First-principles data

- B2CdGeO6 (#148): r²SCAN ε(0) 9
- HIOSr (#186), under 6 GPa: r²SCAN average volume per atom 20 Å^3/atom
- FeV2Zn5 (#21), cell parameters taken from V2AlZn5: HSE12s average DOS within approximately ±0.2 eV of the Fermi level 0.226 states/eV per atom, spin polarization ratio near the Fermi energy -77.43 %, largest on-site spin moment 3.589 Bohr magnetons
- Si4TaTiV2 (#25): r²SCAN average DOS within approximately ±0.2 eV of the Fermi level 0.458 states/eV per atom
- ordered ZnS0.8Te0.2 (#119): PET-OMAD-S (machine-learned potential) average volume per atom 21 Å^3/atom
- CrNb5 (#65), (010)-plane biaxial strain: -3.6%, cell clamped out of plane: PBEsol (remark: without LO-TO splitting) highest-frequency Γ mode without LO–TO splitting 278 cm⁻¹
- Nb2Ta (#65): PBEsol electron-phonon resistivity at 300 K 19 uOhm cm
- H6Mg2Sr (#123), under 4 GPa: HSE06 calculated lowest direct bandgap 3.730 eV
- Cd2N2SeS5 (P1): optB88-vdW calculated band-gap energy 0.0 eV
- ordered W0.25Mo0.75S2 (#187): LDA average volume per atom 17 Å^3/atom
- Se2Sn (#122), uniaxial strain ε = -4.5% along [110]: DD-RSH-CAM calculated band-gap energy 2.6 eV [measured: unstrained Se2Sn (P-3m1): band gap = 1.21 eV (300 K, piezoreflectance)]
- La2OTe2 (#72): PBEsol average volume per atom 27 Å^3/atom
- Cl6MnRbSc (#149): MACE-MPA-0 (machine-learned potential) average volume per atom 35 Å^3/atom
- Sr2IrNi2 (Immm): LAK average DOS within approximately ±0.2 eV of the Fermi level 0.609 states/eV per atom
- AsBr2Ca3I (#123): MS2 hole effective mass (harmonic mean over directions) 0.411 m_0
- BeS4SeZn4 (#44): optPBE-vdW average volume per atom 20 Å^3/atom
- CsLiMgO2 (#12): r²SCAN average ε∞ 3.251, isotropically averaged refractive index n(λ → ∞) 1.803
- Cd2Mg3Se6Zn (#1): HSE06 (remark: without LO-TO splitting) highest-frequency Γ mode without LO–TO splitting 293 cm⁻¹
- CaO4Os (#88): MS-PBEl (remark: doubtful: it includes the strain energy of another functional's geometry) formation energy from the elements -1.5 eV/atom
- GaMgPd2 (#225): LDA average DOS within approximately ±0.2 eV of the Fermi level 0.399 states/eV per atom, avg. Fermi velocity vF 8.595 10⁵ m/s
- As2In6PSb3 (#12): PBEsol formation energy from the elements 0.0 eV/atom
- ordered Zr0.5Ti0.5Zn5 (#12): r²SCAN mean bond length at the Zr site for 12-fold coordination 2.827 angstrom, mean bond length at the Ti site for 12-fold coordination 2.777 angstrom
- ordered Sn0.5Ge0.25Si0.25 (#115): PET-OMAD-S (machine-learned potential) formation energy from the elements 0.1 eV/atom
- In4NiPd2 (#166): PBEsol (remark: without LO-TO splitting) highest-frequency Γ mode without LO–TO splitting 211 cm⁻¹